[rSCAN] AgGa intermetallic in Pm-3m: density of states N(E) averaged over approximately E_F ± 0.2 eV = 0.353 states/eV per atom, average Fermi velocity = 11.74 10⁵ m/s
[TASK] bismuth indium sulfide BiInS3 in Cmc2_1: effective mass of electrons = 0.64 mₑ
[r²SCAN+rVV10] D0a NbNi3, uniaxial strain ε = -1% along [100]: calculated bandgap = 0.00 eV
[PBEsol+SOC] Be5Fe intermetallic in F-43m, ferromagnetically ordered: density of states N(E) averaged over approximately E_F ± 0.4 eV = 0.554 states/eV per atom, max. atomic spin moment m_s = 1.281 μB, magnitude of the largest atomic orbital magnetic moment = 0.098 μB
[DFT-PBEsol] magnesium chromium manganese boride MgCrMn2B4 in Pmmm: cell volume per atom = 8.9 Å^3/atom
[DFT-HSE06] strontium vanadium oxide SrV10O15 in Cmce, uniaxial strain ε = +2% along [010] (remark: doubtful): net magnetic moment μ = 0.23 μ_B/atom
[PBEsol+D3] barium strontium calcium sulfide BaSr2CaS4 in Cmmm, (001) biaxial strain, ε_∥ = -3%, ε_⊥ = 0: harmonic average of the effective mass of holes over crystal directions = 0.459 mₑ, strain energy per atom = 20.92 meV per atom, average in-plane stress (tensile positive) = -4.563 GPa
[DFT-HSE06] RhTeCl in C2/m: calculated bandgap = 1.67 eV [experiment: band gap = 0.7 eV (295 K, transmission EELS excitation onset)]